Calculated properties

Q: What does DFT-r2SCAN give for Ba₂AlSi₃ (R32, rhombohedral)?
A: The formation energy is -0.40 eV/atom.

Q: What does DFT-PBE give for CaRuO₃ (Pnma, orthorhombic)?
A: The formation energy is -1.82 eV/atom.

Q: What does DFT-PBE give for CaBe₂N₂ (Pnma, orthorhombic)?
A: The formation energy is -0.94 eV/atom.

Task: estimate the DFT-PBE result for KNbO₃ (Amm2, orthorhombic).
Answer: formation energy -2.52 eV/atom
When it is measured, the formation enthalpy is -1336 kJ/mol (orthorhombic perovskite, powder, 298 K, oxide melt solution calorimetry with thermochemical cycle).

Q: What does DFT-r2SCAN give for Na₂SnTeO₆ (P3̄1c, trigonal)?
A: The formation energy is -1.65 eV/atom.

Task: estimate the DFT-PBE result for Nb₂IrB₂ (P4/mnc, tetragonal) (non-spin-polarized).
Answer: formation energy -0.68 eV/atom

Q: What does DFT-r2SCAN give for GdTa2B6 (P63/mmc)?
A: The formation energy is -0.66 eV/atom.

Q: What does r2SCAN+rVV10 give for Ga₃V(OH)₁₂ (P1, triclinic)?
A: The formation energy is -1.50 eV/atom.

Task: estimate the DFT-r2SCAN result for TaNiP (P-62m).
Answer: formation energy -0.74 eV/atom

Task: estimate the r2SCAN+rVV10 result for FeSbO₄ (P2₁/c, monoclinic).
Answer: formation energy -1.67 eV/atom

Q: What does DFT-r2SCAN give for SrYb₄O₅ (R3̄m, rhombohedral)?
A: The formation energy is -3.12 eV/atom.

Task: estimate the r2SCAN+U+rVV10 result for RbMnWBr6 (Pmma).
Answer: formation energy -1.11 eV/atom

Task: estimate the DFT-r2SCAN result for DyNiGe₃ (Cmmm, orthorhombic).
Answer: formation energy -0.61 eV/atom

Q: What does DFT-r2SCAN give for Ta₂NbB₆ (P6/mmm, hexagonal)?
A: The formation energy is -0.71 eV/atom.

Q: What does DFT-PBE give for HfTiO₄ (I4₁/a, tetragonal)?
A: The formation energy is -3.22 eV/atom.
Experimentally, HfTiO4 (orthorhombic alpha-PbO2 type, disordered, Pbcn) has a formation enthalpy of -2034 kJ/mol, or -3.513 eV/atom (powder, 298 K, oxide-melt solution calorimetry with tabulated oxide enthalpies).

Q: What does r2SCAN+rVV10 give for CsLuHf₂O₆ (P3̄1m, trigonal)?
A: The formation energy is -3.44 eV/atom.

Q: What does r2SCAN+rVV10 give for La₃Ag₃As₄ (R3̄m, rhombohedral)?
A: The formation energy is -1.08 eV/atom.

Task: estimate the r2SCAN+rVV10 result for Ce2(CN2)N2 (C2/m) (no spin).
Answer: formation energy -1.20 eV/atom

Task: estimate the r2SCAN+U result for Mn7O12 (C2/m).
Answer: formation energy -1.90 eV/atom

Q: What does r2SCAN+rVV10 give for NaPt₂S₃ (R3̄m, rhombohedral)?
A: The formation energy is -0.70 eV/atom.

Task: estimate the DFT-r2SCAN result for ScNiAl (P4₁22, tetragonal).
Answer: formation energy -0.62 eV/atom

Task: estimate the DFT-r2SCAN result for LuRhAs (P6̄2m, hexagonal).
Answer: formation energy -1.20 eV/atom

Task: estimate the DFT-r2SCAN result for Li₈Sb₂O₉ (C2/m, monoclinic).
Answer: formation energy -2.01 eV/atom

Q: What does r2SCAN+rVV10 give for Na₃B₂Cl₉ (P1̄, triclinic)?
A: The formation energy is -1.56 eV/atom.